r²SCAN gives ordered Cd0.2Hg0.8Se0.8Te0.2 (Imm2, No. 44) (remark: doubtful: it includes the strain energy of another functional's geometry) a formation energy of -0.32 eV per atom.

PBE+D3(BJ) predicts that ordered InGa0.5Al0.5O3 (Cm, No. 8) (remark: doubtful: it includes the strain energy of another functional's geometry) has a formation energy of -1.91 eV per atom.

SevenNet-0 (machine-learned potential) gives ordered Na0.5Li0.5TaO3 (R3, No. 146) a formation energy of -2.70 eV per atom.

MACE-MPA-0 (machine-learned potential) predicts that SnO2 (I4/m) has a formation energy of -1.75 eV per atom. In the lab, SnO2 (tetragonal, P42/mnm) shows a formation enthalpy of -580.7 kJ/mol (298 K).

RPBE gives Ir3Ni3Pd2Si8 (Cm, No. 8) (remark: doubtful: it includes the strain energy of another functional's geometry) a formation energy of -0.53 eV per atom.

WC gives HgZn5S6 (Pm, No. 6) (remark: doubtful: it includes the strain energy of another functional's geometry) a formation energy of -0.71 eV per atom.

r2SCAN+SOC gives InBP2 (P3m1, No. 156) (remark: doubtful: it includes the strain energy of another functional's geometry) a formation energy of 0.08 eV per atom.

PBEsol gives Sn3ZrS8 (R-3m, No. 166) a formation energy of -0.66 eV per atom.

PBE predicts that AgLi3Cl4 (R-3m, No. 166) (remark: doubtful: it includes the strain energy of another functional's geometry) has a formation energy of -1.47 eV per atom.

r2SCAN+rVV10 predicts that W2TiVS5Te3 (Cm) (remark: doubtful: it includes the strain energy of another functional's geometry) has a formation energy of -0.75 eV per atom.

PET-OMat-S (machine-learned potential) gives Ta2Hf3C5 (Immm, No. 71) a formation energy of -0.89 eV per atom.

AM05 gives Ti2Nb3HfC6 (C2/m, No. 12) (remark: doubtful: it includes the strain energy of another functional's geometry) a formation energy of -0.82 eV per atom.

LDA predicts that a two-dimensional crystal of SnMo2WTe8 (Pm, No. 6) (number of layers: 1) (remark: doubtful: it includes the strain energy of another functional's geometry) has a formation energy of 0.00 eV per atom.

PET-MAD-S 1.6 (machine-learned potential) predicts that ordered Ga0.5Al0.5As (Pmn21, No. 31) has a formation energy of -0.53 eV per atom.

PBEsol predicts that Co2FeMnP2 (Pmn21, No. 31) has a formation energy of -0.69 eV per atom.

r²SCAN gives L12 Ag3Mg a formation energy of -0.13 eV per atom.

LDA gives zirconium(IV) oxide (ZrO2) (P42/nmc, No. 137) (remark: doubtful: it includes the strain energy of another functional's geometry) a formation energy of -3.93 eV per atom. In the lab, ZrO2 (phase not stated) shows a formation enthalpy of -1080 kJ/mol (298 K).

PBEsol gives Co2TaNb5S12 (P321) a formation energy of -1.14 eV per atom.

PBE gives TaNBr (P3m1, No. 156) (remark: doubtful: it includes the strain energy of another functional's geometry) a formation energy of -0.39 eV per atom.

PBEsol gives MnP-type platinum monogermanide (Pnma, No. 62) (remark: doubtful: it includes the strain energy of another functional's geometry) a formation energy of -0.49 eV per atom. Experimentally, it has a formation enthalpy of -90.79 kJ/mol (direct synthesis calorimetry).

SevenNet-0 (machine-learned potential) predicts that ordered Sn0.5Ge0.5O2 (Pmn21, No. 31) has a formation energy of -1.64 eV per atom.

PBE+D3(BJ) predicts that ReMoTa2S8 (Cm, No. 8) has a formation energy of -1.03 eV per atom.

SevenNet-l3i5 (machine-learned potential) gives Ta2LuYO8 (P2, No. 3) a formation energy of -3.27 eV per atom.

PET-OMAD-S (machine-learned potential) predicts that ordered MgCl1.5Br0.5 (P-6m2, No. 187) has a formation energy of -1.63 eV per atom.

vdW-DF-C09 predicts that rhombohedral germanium(II) selenide (remark: doubtful: it includes the strain energy of another functional's geometry) has a formation energy of -0.31 eV per atom. Experimentally, GeSe (Pnma) has a formation enthalpy of -50.3 kJ/mol (298.15 K, fluorine combustion calorimetry).

PET-OMat-S (machine-learned potential) gives Pd3NiGeSi3 (Pm, No. 6) a formation energy of -0.46 eV per atom.

PBE predicts that Cs2O (R-3m) has a formation energy of -1.00 eV per atom. When it is measured, the formation enthalpy is -346 kJ/mol (hexagonal, 298 K).

PBEsol predicts that WTi3 (Fm-3m, No. 225) has a formation energy of 0.05 eV per atom.

PBEsol predicts that ordered Sn1.5Ge0.5C (P3m1, No. 156) has a formation energy of 0.73 eV per atom.

SevenNet-l3i5 (machine-learned potential) predicts that Sn7S2Se5 (C2/m, No. 12) has a formation energy of -0.42 eV per atom.

PBE+rVV10L gives Au5Li2 (C2/m, No. 12) (remark: doubtful: it includes the strain energy of another functional's geometry) a formation energy of -0.27 eV per atom.

rev-vdW-DF2 predicts that ZrTiNbN3 (Imm2) (remark: doubtful: it includes the strain energy of another functional's geometry) has a formation energy of -1.66 eV per atom.